Calculated properties

r²SCAN predicts that YPd2Al3 intermetallic in P6/mmm (constrained to the YCu2Al3 lattice) has a N(E) within ~0.2 eV of E_F of 0.381 states/eV per atom, a ħω_p (directional average) of 5.687 eV, a basal-plane Drude plasma energy ħω_p of 5.593 eV, an unscreened plasma frequency along c of 5.869 eV, a (ρλ)_avg over directions of 11.74 10⁻¹⁶ Ω m² and a ρλ figure of merit for basal-plane transport of 11.67 10⁻¹⁶ Ω m².
CAM-B3LYP predicts that the sodium gallium germanide NaGaGe in P6_3/mmc has a calculated direct band gap of 3.060 eV.
r²SCAN predicts that Al7P3AsSb3 in R3m has a lowest optical-branch frequency at the BZ center (negative for an imaginary mode) of 37.01 cm-1, a direction-averaged lattice contribution to the thermal conductivity at 300 K of 25.82 W/mK, a 300 K lattice thermal conductivity (LTC) transverse to the c axis of 32.18 W/mK, a lattice thermal conductivity κ_L along c at 300 K of 13.10 W/mK and a directionally averaged lattice thermal conductivity at 300 K without isotope scattering of 26.12 W/mK.
PBEsol predicts that Al3N2P in P3m1 has a calculated E_g of 0.00 eV.
HSE06 predicts that Co2SbAsS2 in P2_1 (under uniaxial strain of +2% in the [001] direction) has a largest Sb–ligand distance in the first coordination shell of 2.498 Å and a mean transverse strain ε_trans of -0.220 %.
HSE06 predicts that Ta2Al intermetallic in P6_3/mmc has a V/N of 17.0 Å³/atom.
r²SCAN predicts that Y2IrNiB2N2 in P-4m2 has a calculated E_g of 0.00 eV.
r²SCAN predicts that the calcium lanthanum tantalum oxide Ca2LaTaO6 in R-3 has a V/N of 14.5 Å³/atom.
r²SCAN predicts that Mg3SSe2 in Immm (remark: without LO-TO splitting) has a maximum zone-center phonon frequency (no LO-TO splitting) of 260 cm-1.
r²SCAN gives the titanium carbide Ti2C in Cmcm a N(E) within ~0.2 eV of E_F of 0.463 states/eV per atom, a ħω_p (directional average) of 3.210 eV and a (ρλ)_avg over directions of 17.68 10⁻¹⁶ Ω m².
LAK predicts that fct CoPt has a net magnetization of 1.23 Bohr magnetons per atom. In experiments on CoPt (P4/mmm), the net moment is 1.2 μB/atom.
PBEsol gives Rb2Ba2AsSb in P4mm (remark: doubtful) a directional harmonic mean hole mass ⟨1/m_h*⟩⁻¹ of 1.083 m_e.
PBEsol gives MnCuGa intermetallic in P6_3/mmc ((11-20) in-plane biaxial strain of +1.6%) a net magnetization of 0.96 Bohr magnetons per atom.
HSE06 gives MgSr2Al7 intermetallic in P-4m2 (remark: doubtful: it includes the strain energy of another functional's geometry) a ΔH_f of -0.24 eV atom⁻¹.
WC predicts that CaAgGa3 intermetallic in I-4m2 has a ΔH_f of -0.41 eV atom⁻¹.
HSE06 gives MgCdGe2BiAs3 in P1 a m_e* of 0.04 m_e.
SevenNet-l3i5 (machine-learned potential) gives LiO2Cl in Cmcm a ΔH_f of -0.70 eV atom⁻¹.
r²SCAN predicts that the scandium copper selenide ScCuSe2 in P-42_1m has a density of 5.462 g/cm^3, an average nearest-neighbor distance of 2.542 Å, a lattice constant a of 6.238 Å, a cell length c of 4.164 Å and an average of the 5 shortest interatomic distances from the Se site of 2.626 Å. Measurements on ScCuSe2 (trigonal, P-3) find a density of 5.39 g/cm³ (X-ray).
HSE12s gives Mn2Fe3 intermetallic in Fmmm (P = 12 GPa) (remark: doubtful: it relaxed to a cell whose proportions differ from the given one's by over 8%) a N(E) within ~0.2 eV of E_F of 0.401 states/eV per atom, a spin polarisation near the Fermi level of -42.42 % and a largest single-site spin moment (m_max) of 4.214 Bohr magnetons.
SevenNet-l3i5+D3(BJ) (machine-learned potential) gives ZnPb3Te4 in P-43m (remark: doubtful: the cell and its end members may not have kept one structure) a formation energy referenced to the F-43m phases of ZnTe and PbTe of 6.546 meV per atom.
MACE-MPA-0 (machine-learned potential) predicts that TiSiC2 in P-4m2 (-2% uniaxial strain along [001]) has a lowest optical-branch frequency at the BZ center (negative for an imaginary mode) of 124.7 cm-1.
HSE06+D3(BJ) predicts that YSeF in P-6m2 has a V/N of 17.5 Å³/atom. When YSeF (Pnma) is measured, the volume is 21.28 Å³/atom (diffraction).
r²SCAN gives Ru4AlSn3 intermetallic in Im-3m a N(E) within ~0.4 eV of E_F of 0.235 states/eV per atom, a modulus of rigidity (Hill average) of 93.82 GPa, an E_VRH of 244.2 GPa, a maximum zone-centre phonon frequency ω_max of the modelled cell of 255.8 cm-1, a formation energy referenced to the Pm-3m phases of RuAl and RuSn of -5.969 meV per atom and a VRH Poisson's ratio of 0.301.
PET-MAD-S 1.6 (machine-learned potential) predicts that Ga3Al3B2P8 in R3m has a ΔH_f of -0.41 eV atom⁻¹.